Simulation summary

Zr3Cu2Zn4 (space group I4_1/amd, #141) by DFT (r2SCAN) → volume per atom 16.1 Å³/atom
AlAsO4 (space group P2_1/c, #14) by DFT-PBE → volume per atom 9.3 Å³/atom [lab value: AlAsO4 (P3121): volume 13.63 Å³/atom (293 K, diffraction)]
CuMg2AlSe4 (space group Pmn2_1, #31) by DFT (r2SCAN) → magnetization M 0.00 μ_B/atom
ZrPtGa (space group P-62c) by DFT-PBE → G-modulus 72.8 GPa, Young's modulus (Y) 189 GPa
Cd2(CN2)Br2 (space group C2/m, #12) by DFT (r2SCAN) → crystal density 4.87 g/cm³, energy above the lowest-energy combination of other phases 52 meV per atom, cohesive energy per atom 3.56 eV per atom
TiAuGa (space group P-6m2, #187) by DFT (r2SCAN) → E_f -0.47 eV per atom
3R-MoS2 (space group R3m, #160) by r2SCAN+D4 → crystal density 4.89 g/cm³, energy above the lowest-energy combination of other phases -256 meV per atom [lab value: density 5.0098 g/cm³ (3R, single crystal)]
SnGeS2 (space group Pmc21) by optB86b-vdW → crystal density 4.77 g/cm³, energy above the lowest-energy combination of other phases 12 meV per atom
Ca3Tb7Ga2Si4 (space group C2, #5) by DFT (r2SCAN) → crystal density 5.94 g/cm³, energy above the lowest-energy combination of other phases 56 meV per atom, density of states at the Fermi level 0.16 per eV per atom
ThMnNi4 (space group F-43m, #216) by DFT (r2SCAN) → max. atomic moment 4.12 Bohr magnetons, net magnetization 0.70 T, absolute value of the spin polarization at EF 37 %, E(lowest non-FM order) − E(FM) 85.5 meV per magnetic atom
FeGa3O6 (space group Pm, #6) by DFT (r2SCAN) → E_f -1.91 eV per atom
PtICl (space group C2/c) by r2SCAN+D4 → crystal density 6.75 g/cm³, energy above the lowest-energy combination of other phases 48 meV per atom
Sr(IO3)2 (space group P-3, #147) by an optimally tuned hybrid (PBE-based, with a spin-orbit correction) → theoretical Eg^dir − Eg (optimally tuned hybrid) 0.45 eV
KMnO2 (space group I-42d, #122) by r2SCAN+U → crystal density 3.59 g/cm³, energy above the lowest-energy combination of other phases 136 meV per atom
PtVO4 (space group I4_1md, #109) by PBE+U → max. atomic moment 0.90 Bohr magnetons, net magnetization 0.00 T, E(lowest non-FM order) − E(FM) -4 meV per magnetic atom
Li4Mn3CrO8 (space group R-3m, #166) by r2SCAN+rVV10 → volume per atom 8.8 Å³/atom
GdBi2I4Br (space group P21/m) by hybrid DFT (HSE06) → theoretical smallest valence-to-conduction band separation at the same k-point 1.78 eV
MgNi4In (space group F-43m, #216), element: H by DFT-PBE → average binding energy of inserted H 0.09 eV
MnReO4 (space group P-1) by DFT (r2SCAN) → volume per atom 11.1 Å³/atom
LiBeAs (space group R3m) by DFT (r2SCAN) → E_f -0.54 eV per atom
ScZr3Hg4 (space group R-3m, #166) by DFT (r2SCAN) → volume per atom 21.4 Å³/atom
La3HgN (space group Pm-3m) by DFT-PBE → magnetization M 0.00 μ_B/atom
LiAuCl2 (space group P6_3/mmc, #194) by hybrid DFT (HSE06) → theoretical band-gap energy 3.98 eV
AgRuF6 (space group R-3, #148) by DFT-PBE → crystal density 3.92 g/cm³, energy above the lowest-energy combination of other phases -110 meV per atom, cohesive energy per atom 3.67 eV per atom